{"formula": "ZnAu2CaSr", "sg": "Imm2", "case": "+1% uniaxial strain along [001]", "xc": "r²SCAN", "lowest zone-centre optic mode frequency (negative when imaginary) [1/cm]": 55.18}
{"formula": "LaAu4Sb", "sg": "F-43m", "xc": "r²SCAN", "lowest zone-centre optic mode frequency (negative when imaginary) [1/cm]": 37.80}
{"formula": "MgVGe", "sg": "P4/nmm", "xc": "SevenNet-l3i5 (machine-learned potential)", "lowest zone-centre optic mode frequency (negative when imaginary) [1/cm]": 86.63}
{"formula": "Cd5CaAs4", "sg": "P-3m1", "xc": "PET-MAD-S 1.6 (machine-learned potential)", "lowest zone-centre optic mode frequency (negative when imaginary) [1/cm]": 32.35}
{"formula": "NbCuNi6", "sg": "Cmmm", "case": "-3% biaxial strain in the (001) plane", "xc": "HSE06", "lowest zone-centre optic mode frequency (negative when imaginary) [1/cm]": 85.47}
{"formula": "Ge2N2O", "sg": "Cmc21", "case": "-0.8% biaxial strain in the (001) plane", "xc": "r²SCAN", "lowest zone-centre optic mode frequency (negative when imaginary) [1/cm]": 143.3, "average high-frequency dielectric constant": 3.846, "static refractive index n(0) averaged over directions": 1.961, "experiment": "Ge2N2O (phase not stated): refractive index = 1.8 (film, GeO2 layer nitrided by long ammonia anneal)"}
{"formula": "Fe2Pt3", "sg": "I4/mmm", "xc": "EAM (force field)", "lowest zone-centre optic mode frequency (negative when imaginary) [1/cm]": 68.64}
{"formula": "ZrAl2O5", "sg": "Cmcm", "case": "+1% biaxial strain in the (001) plane, other dimensions held", "xc": "r²SCAN", "lowest zone-centre optic mode frequency (negative when imaginary) [1/cm]": -76.20, "average high-frequency dielectric constant": 3.445, "static refractive index n(0) averaged over directions": 1.856}
{"formula": "Sr2SiO4", "sg": "I4/mmm", "xc": "PBEsol", "lowest zone-centre optic mode frequency (negative when imaginary) [1/cm]": 145.3, "average high-frequency dielectric constant": 3.846, "static refractive index n(0) averaged over directions": 1.961, "extraordinary minus ordinary refractive index": -0.011, "experiment": "Sr2SiO4 (phase not stated): refractive index = 1.756 (at 589 nm, greatest principal value)"}
{"formula": "ZnBaLiF6", "sg": "P312", "xc": "HSE06", "remark": "doubtful: the run may have ended in a false, metastable or unconverged electronic or spin state", "lowest zone-centre optic mode frequency (negative when imaginary) [1/cm]": -337.8}
{"formula": "Al2InN3", "sg": "Cc", "xc": "PBEsol", "lowest zone-centre optic mode frequency (negative when imaginary) [1/cm]": 116.2, "average high-frequency dielectric constant": 5.613, "static refractive index n(0) averaged over directions": 2.369}
{"formula": "AlAgS2", "sg": "P42/m", "xc": "PBEsol", "lowest zone-centre optic mode frequency (negative when imaginary) [1/cm]": 37.88}
{"formula": "MgTe", "sg": "F-43m", "case": "+2% uniaxial strain along [001], other dimensions held", "xc": "PBEsol+D3(BJ)-ATM", "lowest zone-centre optic mode frequency (negative when imaginary) [1/cm]": 241.7, "average high-frequency dielectric constant": 5.611, "static refractive index n(0) averaged over directions": 2.369, "extraordinary minus ordinary refractive index": 0.007}
{"formula": "RhPdAg4", "sg": "Pmmm", "xc": "PBEsol", "lowest zone-centre optic mode frequency (negative when imaginary) [1/cm]": 58.78}
{"formula": "NbTiN2", "sg": "Pmma", "xc": "PBEsol", "lowest zone-centre optic mode frequency (negative when imaginary) [1/cm]": 194.6, "electron-phonon coupling parameter": 0.452, "electronic mean free path at T = 300 K [nm]": 5.050}
{"formula": "zinc blende GaSb", "case": "+1.2% shear strain between [001] and [110]", "xc": "PBEsol", "lowest zone-centre optic mode frequency (negative when imaginary) [1/cm]": 218.2, "mean κ_lat (T = 300 K) [W/(m·K)]": 32.11, "average lattice thermal conductivity of the isotopically pure crystal at 300 K [W/(m·K)]": 32.95, "experiment": "unstrained GaSb (F-43m): thermal conductivity = 36 W/(m K) (300 K, handbook value)"}
{"formula": "PtPdCd", "sg": "C2/m", "xc": "PBEsol", "lowest zone-centre optic mode frequency (negative when imaginary) [1/cm]": 88.45}
{"formula": "BeZn3Se2STe", "sg": "Cm", "xc": "PBEsol", "lowest zone-centre optic mode frequency (negative when imaginary) [1/cm]": 67.93, "average high-frequency dielectric constant": 7.253, "static refractive index n(0) averaged over directions": 2.693}
{"formula": "BeZn2STe2", "sg": "P63mc", "case": "+3% biaxial strain in the (11-20) plane, other dimensions held", "xc": "r²SCAN", "lowest zone-centre optic mode frequency (negative when imaginary) [1/cm]": 31.28}
{"formula": "Zn3PbS4", "sg": "P-43m", "xc": "AM05+U", "lowest zone-centre optic mode frequency (negative when imaginary) [1/cm]": 57.54}
{"formula": "AlIn2Sb3", "sg": "Imm2", "xc": "PBEsol", "lowest zone-centre optic mode frequency (negative when imaginary) [1/cm]": 40.37, "mean κ_lat (T = 300 K) [W/(m·K)]": 10.82, "average lattice thermal conductivity of the isotopically pure crystal at 300 K [W/(m·K)]": 10.88}
{"formula": "InS", "sg": "Pnnm", "case": "-3% biaxial strain in the (010) plane", "xc": "PBEsol", "remark": "doubtful: it relaxed to a cell whose proportions differ from the given one's by over 8%", "lowest zone-centre optic mode frequency (negative when imaginary) [1/cm]": 40.82, "average high-frequency dielectric constant": 11.58, "static refractive index n(0) averaged over directions": 3.402}
{"formula": "Ag2KPSe4", "sg": "I-42m", "xc": "r²SCAN", "lowest zone-centre optic mode frequency (negative when imaginary) [1/cm]": 10.47}
{"formula": "Ra2LaMoO6", "sg": "Fm-3m", "case": "-1.5% biaxial strain in the (001) plane, other dimensions held", "xc": "PET-MAD-S 1.6 (machine-learned potential)", "lowest zone-centre optic mode frequency (negative when imaginary) [1/cm]": -60.16}
{"formula": "MnFe7", "sg": "Fm-3m", "case": "on the lattice of MnNi7", "xc": "PBEsol", "remark": "doubtful", "lowest zone-centre optic mode frequency (negative when imaginary) [1/cm]": 126.9}
{"formula": "RuNO2F6", "sg": "Cmmm", "case": "at 4.5 GPa", "xc": "HSE06+D3(BJ)", "lowest zone-centre optic mode frequency (negative when imaginary) [1/cm]": -30.94}
{"formula": "Sb2S3", "sg": "R-3m", "xc": "rVV10", "lowest zone-centre optic mode frequency (negative when imaginary) [1/cm]": 49.64}
{"formula": "AgCl3", "sg": "R-3m", "xc": "LDA", "remark": "doubtful: it relaxed to a cell whose proportions differ from the given one's by over 8%", "lowest zone-centre optic mode frequency (negative when imaginary) [1/cm]": 80.98}
{"formula": "Ge3SiC4", "sg": "Pm", "xc": "GFN1-xTB (tight binding)", "remark": "doubtful: it relaxed to a cell whose proportions differ from the given one's by over 8%", "lowest zone-centre optic mode frequency (negative when imaginary) [1/cm]": 74.92}
{"formula": "Ba4Mg2PtAuSn4", "sg": "Imm2", "xc": "r²SCAN", "lowest zone-centre optic mode frequency (negative when imaginary) [1/cm]": 34.54}
{"formula": "Na2InYIBr5", "sg": "P1", "xc": "r²SCAN", "lowest zone-centre optic mode frequency (negative when imaginary) [1/cm]": 35.30, "average high-frequency dielectric constant": 3.499, "static refractive index n(0) averaged over directions": 1.871}
{"formula": "NiCo2Si3P6", "sg": "C2", "xc": "MACE-MPA-0 (machine-learned potential)", "lowest zone-centre optic mode frequency (negative when imaginary) [1/cm]": 48.23}